We ran DFT-HSE06 on the (010) face of NaNiO2 (sodium nickelate) (#14) (13.5 Å thick film) and found that its largest spin moment on one atom is 1.601 μB.

When a (11-20)-oriented Co2Fe3Ni surface (#156) (4.9 Å thick film) is calculated with DFT-HSE06 (remark: not the ground state), the largest spin moment on one atom is 3.294 μB.

When Sc substituting for Zn (site 2 of 2) in Zn3Ta2O8 (C2/c) (1 in 6) is calculated with DFT-PBEsol (remark: doubtful: the result may have an error that comes from the set-up or the analysis), the largest spin moment on one atom is 0.195 μB.

When a (001)-oriented CrSbSe surface (#198) (12.6 Å thick film) is calculated with DFT-HSE06, the largest spin moment on one atom is 3.424 μB.

We ran DFT-PBEsol on a (010)-oriented O3VZn surface (#63) (20.3 Å thick film) and found that its largest spin moment on one atom is 0.773 μB.

When a free-standing 2D crystal of CrOCl (chromium(III) oxychloride) is calculated with LDA+U, the largest spin moment on one atom is 2.870 μB.

We ran DFT (LDA) on MnS4Y2 (#36) (remark: not the ground state) and found that its largest spin moment on one atom is 4.312 μB.

When CrAs2 (chromium diarsenide) (#34) is calculated with DFT-PBEsol, the largest spin moment on one atom is 2.106 μB.

We ran r2SCAN+rVV10 on Ba3Ge2NiO8 (#164) and found that its largest spin moment on one atom is 1.722 μB.

When a (11-20)-oriented AlCrF6 surface (#148) (12.4 Å thick film) is calculated with DFT-PBEsol, the largest spin moment on one atom is 2.498 μB.

We ran DFT-HSE06 on a free-standing 2D crystal of Hf2S4Te2V and found that its largest spin moment on one atom is 1.754 μB.

When the Al_Ge defect (4-fold site) in CeGe3Ir (#107) (on 1 of 15 sublattice sites) is calculated with DFT-PBEsol, the largest spin moment on one atom is 0.450 μB, the density of states within about 0.4 eV of the Fermi level is 1.959 states/eV per atom and the spin polarisation near the Fermi level is 44.76 %.

We ran DFT-r2SCAN on a neutral V-on-Sr antisite in SrNi2V2O8 (R-3) (52-atom cell) (remark: doubtful: differences from other cells or methods may come from unequal k-meshes, smearings or other settings) and found that its largest spin moment on one atom is 2.155 μB.

We ran AM05+U on wolframite-type nickel(II) tungstate (remark: not the ground state) and found that its largest spin moment on one atom is 1.793 μB. Experiment gives it an ordered moment of 2.25 μB (for Ni, by neutron diffraction, on a single crystal).

When Cu3Ge4Na2O12 (#2) is calculated with r2SCAN+D3(BJ) (remark: not the ground state), the largest spin moment on one atom is 0.692 μB.

When BC15K16 (#3) is calculated with MS0, the largest spin moment on one atom is 0.309 μB.

When a free-standing 2D crystal of AgCl3Co (#36) (1 layer thick) is calculated with HISS (remark: not the ground state), the largest spin moment on one atom is 2.691 μB.

When NiAl2O4 (nickel aluminum oxide) (#74) is calculated with DFT-r2SCAN, the largest spin moment on one atom is 1.642 μB.

When a (010)-oriented AgCoF4 surface (#65) (14.5 Å thick film) is calculated with TASK (remark: not the ground state), the largest spin moment on one atom is 3.258 μB.

We ran DFT-PBEsol on KMnCl3 (potassium manganese chloride) (#140) and found that its largest spin moment on one atom is 4.303 μB. In experiments on KMnCl3 (orthorhombic, Pnma), the ordered moment is 3.78 μB (for Mn, 1.4 K).

We ran DFT-HSE06 on O6RuZn4 (#167) and found that its largest spin moment on one atom is 1.628 μB.

When UV2O6 (P-31m) is calculated with OFR2, the largest spin moment on one atom is 1.373 μB.

We ran DFT-HSE06 on a (110) surface slab of O4TiV (~14 Å thick ({112} of the parent tetragonal lattice), outermost O replaced by Se) and found that its largest spin moment on one atom is 1.098 μB.

When a (11-20)-oriented Br6CsMnSc surface (#149) (3.4 Å thick film) is calculated with HISS, the largest spin moment on one atom is 4.567 μB.